According to HSE06@PBE, GaAl2PAs2(11-20) (No. 156) (7.9 Å film) has a calculated E_g^dir of 2.113 eV.

In the lab, TeO2 (P43212) shows a smallest direct gap of 3.79 eV (alpha-TeO2 (paratellurite), powder, diffuse reflectance spectroscopy). At the HSE level, TeO2 (P43212) shows a calculated E_g^dir of 4.200 eV.

At the HSE06@PBE level, YAlO3(11-20) (No. 167) (5.3 Å film) shows a calculated E_g^dir of 5.541 eV.

According to HSE, CuPt-ordered Ga0.5Al0.5As(11-20) (6.1 Å film) has a calculated E_g^dir of 1.104 eV.

As measured, Bi2Se2Te (alloy, R-3m) has a band gap of 0.25 eV (ARPES at 10-80 K). According to HSE06@PBE, skippenite (Bi2Se2Te) (R-3m) has a calculated E_g^dir of 1.174 eV.

According to GLLB-SC, the (010) surface of SnSi5 (Imm2) (5.9 Å film, hydrogen-capped) has a calculated E_g^dir of 1.855 eV.

According to LDA (VWN), BiSbSeTe2 (R3m) has a calculated E_g^dir of 0.177 eV.

Measurements on bulk Cu2O (cuprite, Pn-3m) find a band gap of 2.1 eV. At the PBE+D3 level, the (111) surface of Cu2O (Pn-3m) (9.8 Å film) shows a calculated E_g^dir of 0.550 eV.

At the GGA-PBEsol level, Sc2AlN3(100) (No. 36) (5.3 Å film) shows a calculated E_g^dir of 0.856 eV.

As measured, bulk SnSe2 (CdI2 type, P-3m1) has a smallest direct gap of 1.62 eV (single crystal, 300 K, forbidden direct transitions, optical absorption edge). According to HSE, an atomically thin sheet of 1T-SnSe2 (2 layers) has a calculated E_g^dir of 1.595 eV.

According to optB88-vdW, Al2GaP2As(11-20) (No. 156) (3.9 Å film) has a calculated E_g^dir of 2.263 eV.

According to rev-vdW-DF2, an atomically thin sheet of CdSnCl4 (No. 12) (2 layers) has a calculated E_g^dir of 3.278 eV.

According to HSE06@PBE, Cs2SnF6(11-20) (No. 164) (12.6 Å film) has a calculated E_g^dir of 7.550 eV.

At the r2SCAN+D3(BJ) level, the (11-20) surface of AlB2P2As (P3m1) (7.0 Å film) shows a calculated E_g^dir of 1.031 eV.

Experiment gives bulk CsI (Pm-3m) a band gap of 6.4 eV. According to PBE+D3(BJ), CsCl-type CsI(110) (No. 221) (6.4 Å film) has a calculated E_g^dir of 3.523 eV.

When Cd0.75Zn0.25O (alloy, Fm-3m) is measured, the optical gap is 2.8 eV. According to PBE0, ordered Cd0.75Zn0.25O (No. 12) has a calculated E_g^dir of 1.682 eV.